Computed values

Within WC, MoIn₄ (Im3̄m) is found to have a near-Fermi-level density of states (DOS, window half-width ≈ 0.2 eV) of 0.085 states/eV per atom.
Within WC, Ti3Ir2NiGa3 (P-62m) is found to have a near-Fermi-level density of states (DOS, window half-width ≈ 0.2 eV) of 0.345 states/eV per atom.
Within SCAN+rVV10, Hf3AuAl3Si2 (P-62m) is found to have a near-Fermi-level density of states (DOS, window half-width ≈ 0.2 eV) of 0.476 states/eV per atom.
calcium iron arsenide (CaFe₂As₂) (P3̄m1) was studied in DFT-r2SCAN (remark: not the ground state), where its near-Fermi-level density of states (DOS, window half-width ≈ 0.2 eV) equals 0.536 states/eV per atom, its spin polarisation near the Fermi level equals -6.88 % and its largest on-site spin moment equals 3.010 μ_B. When CaFe2As2 (orthorhombic low-temperature phase, Fmmm) is measured, the ordered moment is 0.8 μB (single crystal, for Fe, neutron diffraction).
ZrTaSi (I4/mmm) (sheared by +3% between the [001] and [100] axes) was studied in HSE12, where its near-Fermi-level density of states (DOS, window half-width ≈ 0.2 eV) equals 0.300 states/eV per atom, its strain energy E_s equals 5.208 meV per atom and its shear stress τ equals 3.082 GPa.
Within WC, V₄NbB₄ (I4/m) (with the lattice vectors of V₄NbC₄) is found to have a near-Fermi-level density of states (DOS, window half-width ≈ 0.2 eV) of 0.482 states/eV per atom.
Nb₂PdSi₂ (Immm) was studied in DFT (LDA), where its near-Fermi-level density of states (DOS, window half-width ≈ 0.2 eV) equals 0.333 states/eV per atom.
Rh₄NiAu (P4/mmm) was studied in GAM, where its near-Fermi-level density of states (DOS, window half-width ≈ 0.2 eV) equals 1.948 states/eV per atom.
Within HISS, V2Nb2CN3 (Amm2) is found to have a near-Fermi-level density of states (DOS, window half-width ≈ 0.2 eV) of 0.420 states/eV per atom.
Within PBEsol+SOC, MnCo4Ga3 (R-3m) (-3.6% biaxial strain in the (0001) plane) is found to have a near-Fermi-level density of states (DOS, window half-width ≈ 0.2 eV) of 0.519 states/eV per atom, a largest on-site spin moment of 2.868 μ_B and a largest orbital moment magnitude on any atom of 0.017 μ_B.
Within r²SCAN+SOC, TaAuZn4 (P6/mmm) is found to have a near-Fermi-level density of states (DOS, window half-width ≈ 0.2 eV) of 0.364 states/eV per atom.
PtAlSn (F4̄3m) was studied in DFT-HSE06, where its near-Fermi-level density of states (DOS, window half-width ≈ 0.2 eV) equals 0.288 states/eV per atom, its Fermi-surface average of v_F equals 11.48 10⁵ m/s, its isotropic shear modulus μ (Hill approximation) equals 39.19 GPa, its Young's modulus (Voigt–Reuss–Hill average) equals 107.0 GPa, its elastic stiffness c11 equals 177.2 GPa and its elastic stiffness c12 equals 109.8 GPa.
Within DFT-r2SCAN, Pd₂CdZn₆ (P6̄2m) is found to have a near-Fermi-level density of states (DOS, window half-width ≈ 0.2 eV) of 0.280 states/eV per atom.
Zr3S4Te2 (P3m1) (-2% biaxial strain in the (0001) plane) was studied in DFT (LDA), where its near-Fermi-level density of states (DOS, window half-width ≈ 0.2 eV) equals 0.284 states/eV per atom.
HfCu₅Al (P4/mmm) was studied in HSE12s, where its near-Fermi-level density of states (DOS, window half-width ≈ 0.2 eV) equals 0.260 states/eV per atom.
TaGeSb (P4/nmm) was studied in vdW-DF-cx, where its near-Fermi-level density of states (DOS, window half-width ≈ 0.2 eV) equals 0.305 states/eV per atom.
Hf₂In₂N (R3̄m) (at a pressure of 4 GPa) was studied in DFT-HSE06, where its near-Fermi-level density of states (DOS, window half-width ≈ 0.2 eV) equals 0.294 states/eV per atom.
Within HISS, Ti6In2O (P-3m1) is found to have a near-Fermi-level density of states (DOS, window half-width ≈ 0.2 eV) of 0.275 states/eV per atom.
Within r²SCAN+SOC, MoPdZn₂ (P4/mmm) is found to have a near-Fermi-level density of states (DOS, window half-width ≈ 0.2 eV) of 0.468 states/eV per atom and a Fermi-surface average of v_F of 5.748 10⁵ m/s.
Within WC+SOC, Ba4MgZn (P4/mmm) is found to have a near-Fermi-level density of states (DOS, window half-width ≈ 0.2 eV) of 1.078 states/eV per atom.
LaMg₂Zn₂ (I4/mmm) was studied in HISS, where its near-Fermi-level density of states (DOS, window half-width ≈ 0.2 eV) equals 0.605 states/eV per atom.
TaIr3 (P63/mmc) was studied in DFT-r2SCAN, where its near-Fermi-level density of states (DOS, window half-width ≈ 0.2 eV) equals 0.335 states/eV per atom.
Within vdW-DF, WSi₂C₃ (P3m1) is found to have a near-Fermi-level density of states (DOS, window half-width ≈ 0.2 eV) of 0.273 states/eV per atom.
Within HISS, CaAu₃Si (I4mm) (remark: doubtful: it relaxed to a cell whose proportions differ from the given one's by over 8%) is found to have a near-Fermi-level density of states (DOS, window half-width ≈ 0.2 eV) of 0.280 states/eV per atom.